crystal & symmetry & system & measured & functional & result \\
\hline
Sr-Li compound SrLi & P4/mmm & - & - & PBEsol & mass per unit volume 2.137 g/cm3; average nearest-neighbor distance 3.628 angstrom; avg. distance from Sr to its 12 NNs 3.814 angstrom; avg. distance from Li to its 12 NNs 3.814 angstrom \\
Heusler ScPd2Sn & Fm-3m & +3% uniaxial strain along [001] & unstrained ScPd2Sn (Fm-3m): volume = 17.19 Å³/atom (diffraction) & PBEsol & V/N 17 Å^3/atom \\
SiGe & P6_3mc & - & - & PBEsol & lowest optical phonon frequency at Γ (imaginary shown as negative) 49.79 cm⁻¹ \\
cesium scandium cadmium bromide CsScCdBr6 & P312 & - & - & PBEsol & static k value 8 \\